Computed values

formula, symmetry, case, method, remark, result, experiment
2H delafossite CuAlO2, -, "(11-20)-plane biaxial strain: -3.6%, cell clamped out of plane", DFT-r2SCAN, without LO-TO splitting, ω_max(Γ) 936 cm-1, "unstrained CuAlO2 (rhombohedral delafossite, R-3m): highest zone-centre phonon = 767.2 cm⁻¹ (Raman spectroscopy)"
trigonal Cd2Al2Se3Te2, No. 164, -, HSE06+D3, -, density 5.207 g/cm^3; mean NN distance 2.546 Å; unit-cell parameter a 4.112 Å; unit cell dimension c 16.79 Å; mean distance between the cadmium site and the 6 closest atoms 2.819 Å, -
monoclinic Sr3Ca3Pt3Ag2Au, No. 5, +2.4% biaxial strain parallel to (100), DFT-HSE06, -, calculated bandgap 0.00 eV, -
rhombohedral Na2TiTeO6, No. 146, -, DFT-HSE06, -, frequency of the lowest Γ-point optical mode (negative values denote imaginary frequencies) 158.8 cm-1, -
tetragonal ordered Ca0.25Sr0.75S, No. 123, -, DFT-r2SCAN, -, bulk modulus 54 GPa, -
rhombohedral intermetallic Sr2Al3Zn, No. 166, -, MACE-MPA-0 (machine-learned potential), without LO-TO splitting, ω_max(Γ) 221 cm-1, -
tetragonal intermetallic WCuNi2, No. 119, -, EAM (force field), doubtful: it relaxed to a cell whose proportions differ from the given one's by over 8%; without LO-TO splitting, ω_max(Γ) 299 cm-1, -
rhombohedral La2Al2Se (lanthanum aluminum selenide), No. 166, -, DFT-HSE06, -, formation enthalpy -1.26 eV per atom, -
trigonal MgZn5S3Te3, No. 156, -, sX-LDA, -, calculated Eg^dir 0.803 eV, -
Sc3SnO, Pm-3m, -, AM05, -, mean atomic volume 17.1 Å^3/atom, -
monoclinic FeHCl6, No. 12, at 2 gigapascals, rVV10, -, highest Γ-point phonon frequency of the simulation cell 957.3 cm-1, -
tetragonal intermetallic Ti3Cu4, No. 139, -, HISS, -, mean atomic volume 13.8 Å^3/atom, volume = 13.86 Å³/atom (diffraction)
rhombohedral NaInS2 (sodium indium sulfide), No. 166, -, WC, -, calculated Eg^dir 2.002 eV, -
monoclinic Os2O5 (osmium oxide), No. 12, -, DFT-HSE06, -, mean atomic volume 12.7 Å^3/atom, -
CoAsS4, C2/m, -, r2SCAN+rVV10, -, frequency of the lowest Γ-point optical mode (negative values denote imaginary frequencies) 150.0 cm-1, -
orthorhombic BN, No. 42, "+5.4% shear, axes [001] and [010]", BEEF-vdW, doubtful: it relaxed to a cell whose proportions differ from the given one's by over 8%, frequency of the lowest Γ-point optical mode (negative values denote imaginary frequencies) 764.7 cm-1, -